Pt3In2(10-11) surface in #194 was studied in DFT (r2SCAN), where its E_surf equals 1.27 J m-2.
Within DFT (r2SCAN), KBiO2 in #15 is found to have an atomic volume of 19.1 A^3/atom. In experiments on KBiO2 (C2/c), the volume is 18.92 Å³/atom (diffraction).
PuSn3 in #221 was studied in DFT (r2SCAN), where its largest local moment equals 5.26 μB, its saturation magnetisation μ_0M_s equals 0.00 T, its abs((N_↑ − N_↓)/(N_↑ + N_↓)) at EF equals 0.00 % and its E(lowest non-FM order) − E(FM) equals -76 meV per magnetic atom.
Within r2SCAN+rVV10, trigonal Ge2Sb2Te5 is found to have a heat of formation of -0.07 eV/atom. Experiment gives it a formation enthalpy of -96.16 kJ/mol (layered tetradymite-like, 298 K, silver-saturated, extrapolated from 455-505 K, EMF of galvanic cells).
Gd3BiO3 in #12 was studied in hybrid DFT (HSE06), where its calculated band-gap energy equals 0.82 eV.
Within DFT (r2SCAN), Li2AgF6 in P42/mnm is found to have an atomic volume of 11.2 A^3/atom.
Within r2SCAN+DMFT at 600 K with a fixed double counting, paramagnetic, ThCr2Si2-type KNi2Se2 in I4/mmm (double counting: fixed, kelvin: 600) is found to have a DMFT bandgap Eg in the PM phase of 0.0 eV. In the lab, KNi2Se2 (I4/mmm) shows a band gap of 0 eV (metallic, no gap).
Within DFT (r2SCAN), GdV2O4 in #141 is found to have a heat of formation of -2.92 eV/atom.
Within DFT (r2SCAN), TbFe2Al(01-11) surface in #164 is found to have an E_surf of 1.57 J m-2.
Within the RPA on formation and cohesion (on r2SCAN's orbitals), KFeAlH6 in P312 is found to have a formation energy E_f at the RPA level of -0.19 eV/atom.
RuNbO4 in #12 (no spin) was studied in DFT (r2SCAN), where its D_calc equals 6.43 g/cm^3, its cohesive energy Ec equals 6.04 eV/atom and its N(EF) equals 0.561 per eV per atom.
Ba2Ca(PO4)2 in C2/m was studied in diffusion Monte Carlo on cohesion (with LDA's fixed nodes), where its diffusion Monte Carlo cohesive energy equals 5.72 eV/atom.
Within r2SCAN+DMFT at 600 K with U = 4.9 eV and a fixed double counting, SmVSb3 in #57 (u: 4.9, double counting: fixed, bands: r2scan, kelvin: 600) (remark: 4f levels left out) is found to have a magnetic-ion contribution to the states at the poorer edge of the DMFT gap (0 if there is no gap or a wide band sets it) of 0.00 %.
Ti2N2F in #139 was studied in DFT (r2SCAN), where its heat of formation equals -2.33 eV/atom.
Within DFT (r2SCAN), AuGa in #221 is found to have a calculated band-gap energy of 0.00 eV. In the lab, AuGa (Pnma) shows a band gap of 0 eV (a metal, no gap).
grossite CaAl4O7 was studied in diffusion Monte Carlo on cohesion (with LDA's fixed nodes, against r2SCAN), where its DMC correction to E_coh equals -0.02 eV/atom.
Within DFT (r2SCAN), Ta2MnAl3 in Cmcm is found to have a heat of formation of -0.37 eV/atom.
LaZnAl3 in #107 was studied in DFT (r2SCAN), where its net magnetic moment μ equals 0.00 μB/atom.
Within DFT (r2SCAN), Co2(AsO4)Cl in P21/m is found to have a net magnetic moment μ of 0.00 μB/atom.
SrSiO3 in C2/c was studied in DFT (r2SCAN), where its heat of formation equals -3.19 eV/atom. Experimentally, SrSiO3 (hexagonal) has a formation enthalpy of -1646 kJ/mol.
rhombohedral BaTiO3(10-10) surface was studied in DFT (r2SCAN), where its E_surf equals 1.00 J m-2.
Within hybrid DFT (HSE06), PbMgO3 in R-3 is found to have a calculated lowest direct bandgap of 2.62 eV.
NaBeAsO4 in #82 was studied in hybrid DFT (HSE06), where its calculated band-gap energy equals 6.48 eV.
Ta2O5 in C2 was studied in hybrid DFT (HSE06), where its calculated lowest direct bandgap equals 4.42 eV and its calculated band gap with SOC equals 3.89 eV. In experiments on Ta2O5 (Amm2), the band gap is 4.0 eV (powder, diffuse reflectance). In experiments on Ta2O5 (phase not stated), the band gap is 4.2 eV (300 K).